Simulation summary

| Formula | Symmetry | Method | Volume per atom [A^3/atom] | measured |
|---|---|---|---|---|
| Pt2Mo-type VNi₂ | - | r2SCAN | 11.1 | volume = 11.57 Å³/atom (diffraction) |
| α-CsPbI3 | Pm-3m | r2SCAN | 51.2 | CsPbI3 (Pnma): volume = 44.39 Å³/atom (293 K, diffraction) |
| ordered Ba₀.₅Sr₀.₅HfO₃ | P4/mmm | MACE-MPA-0+D3(BJ) (machine-learned potential) | 14.3 | - |
| CuCrAsBr | R3m | PET-OMat-S (machine-learned potential) | 20.7 | - |
| In3GaSb2P2 | Amm2 | MACE-MPA-0 (machine-learned potential) | 29.7 | - |
| α-quartz SiO₂ | P3₂21 | non-SCC DFTB (tight binding) | 12.3 | volume = 12.58 Å³/atom (298 K, diffraction) |
| GaN | - | r2SCAN | 11.4 | volume = 11.52 Å³/atom (diffraction) |
| TiSi₂O₆ | C2 | rigid-ion Morse (force field) | 14.4 | - |